| formula | space group | case | theory | remark | result | experimental value |
|---|---|---|---|---|---|---|
| MoRu | P-6m2 | -3.6% biaxial strain in the (0001) plane | rev-vdW-DF2 | - | density of states within about 0.2 eV of the Fermi energy 0.759 states/eV per atom; mean carrier speed at the Fermi energy 6.137 10⁵ m/s | - |
| BaAl₂SnO₆ | R32 | - | MACE-MPA-0 (machine-learned potential) | without LO-TO splitting | maximum zone-center phonon frequency (no LO-TO splitting) 722 cm-1 | - |
| W3MoS6Te2 | Pm | +0.75% biaxial strain in the (001) plane | r2SCAN+D3(BJ) | - | electron band mass 0.67 m_e | - |
| ordered Ge₀.₂₅Si₀.₇₅ | R3m | - | r2SCAN meta-GGA | doubtful: it includes the strain energy of another functional's geometry | E_f 0.01 eV per atom | - |
| MgTiPBr | Pmm2 | - | GGA-PBEsol | - | computed band-gap energy 0.00 eV | - |
| CdTe | - | (001) plane strained biaxially by +0.75% | r2SCAN meta-GGA | without LO-TO splitting | maximum zone-center phonon frequency (no LO-TO splitting) 136 cm-1 | unstrained CdTe (F-43m): highest zone-centre phonon = 141 cm⁻¹ (Raman scattering) |
| WTeMoO₉ | P2/m | - | GGA-PBEsol | doubtful: the gap is so narrow that the bands may be inverted | direction-averaged hole mass mh (harmonic mean) 1.703 m_e | - |
| Mg₄ZrN₄ | P-43m | - | GGA-PBEsol | doubtful: it includes the strain energy of another functional's geometry | E_f -0.81 eV per atom | - |
| NbTi₃O₈ | P2/m | - | MACE-MPA-0 (machine-learned potential) | - | cell volume per atom 11.1 A^3/atom | - |
| NaPdPSe₄ | I4/mcm | (100) plane strained biaxially by -1.5% | PET-OMAD-S (machine-learned potential) | - | strain energy Es 2.409 meV per atom; ⟨σ∥⟩ (tension positive) -1.033 GPa | - |
| Ti₃Cu₂Ag | Pmmn | - | MACE-MPA-0 (machine-learned potential) | - | E_f -0.08 eV per atom | - |
| NiAs-type CrTe | - | (0001) plane strained biaxially by -1% | GGA-PBEsol | - | total magnetic moment per atom 1.68 μB per atom | unstrained CrTe (NiAs type, P63/mmc): saturation moment per atom = 1.23 μB |
| Ta3W3N4 | P4mm | +1.5% uniaxial strain along [001] | r2SCAN meta-GGA | - | density of states within about 0.2 eV of the Fermi energy 0.250 states/eV per atom; strain energy Es 3.246 meV per atom; uniaxial stress (tension positive) 6.082 GPa | - |
| MnFeNi6 | Cmmm | +3% biaxial strain in the (001) plane, other dimensions held | MACE-MPA-0 (machine-learned potential) | - | strain energy Es 25.50 meV per atom; ⟨σ∥⟩ (tension positive) 11.06 GPa | - |
| AlCo | Pm-3m | using the TiCo cell parameters | PW91 | - | total magnetic moment per atom 0.00 μB per atom | - |
| ordered In₀.₅Ga₀.₅As | P-4m2 | using the InGaP₂ cell parameters | GGA-PBEsol | - | bulk modulus B0 102 GPa | - |